Formula, Symmetry, Theory, Result, measured
cubic Cr1 Mo2 Nb1, "F-43m, cubic", DFT-r2SCAN, "absorption cross section per particle volume (C_abs/V) for a small sphere immersed in water, 400 to 700 nm 8.8 μm²/μm³; absorption cross section per particle volume (C_abs/V) for a small sphere immersed in water, 700 to 1350 nm 3.1 μm²/μm³", -
orthorhombic Sc2 Te1 Y1, "Cmcm, orthorhombic", r2SCAN+rVV10, mean Bader effective charge QB of Y 1.06 e; mean Bader effective charge QB of Sc 0.50 e; mean Bader effective charge QB of Te -2.05 e, -
P, Amm2, DFT-HSE06, calculated Eg (direct) 1.78 eV; calculated band-gap energy (incl. SOC) 1.53 eV, "P (black phosphorus, Cmce): band gap = 0.36 eV (powder, microwave conductivity); P (bulk phosphorene (black phosphorus)): band gap = 0.3 eV (298 K, bulk)"
rhombohedral Ba2 Hf1 O6 Pu1, "R-3, rhombohedral", DFT-r2SCAN, nearest-neighbour Hf–O distance 2.09 Å; nearest-neighbour Pu–O distance 2.22 Å; nearest-neighbour Ba–O distance 2.78 Å, -
monoclinic Br8 Cs2 Mn3, "C2/m, monoclinic", r2SCAN+U+rVV10 shifted to the HSE06 gap, direct absorption onset at α = 1 μm⁻¹ 4.97 eV; calculated absorption onset relative to the band gap 0.63 eV; direct absorption onset at α = 10 μm⁻¹ 5.53 eV; α_direct at λ = 589 nm 0.00 per μm; theoretical maximum power conversion efficiency of a 0.5 μm thick solar cell from direct absorption 0.0 %, -
orthorhombic Ag2 Hg1 Se2 Si1 Te2, "Fmm2, orthorhombic", r2SCAN+rVV10, me* along b 0.072 m_0; me* along a 0.11 m_0; conduction-band effective mass along c 0.14 m_0, -
Ba5Zn2Sn, I4/mcm, DFT-r2SCAN, "plasma energy 1.28 eV; Fermi-surface rms average of vF 1.94 ×10⁵ m/s; ρ0 × λ 65.5 ×10⁻¹⁶ Ω m²; ωp,min 0.84 eV; maximum plasma energy ħω_p 1.46 eV; ρλ along the most favorable axis 54.0 ×10⁻¹⁶ Ω m²", -
monoclinic Ag3 F6 Ru1, "P2_1/c, monoclinic", DFT-HSE06, calculated energy band gap 2.00 eV, -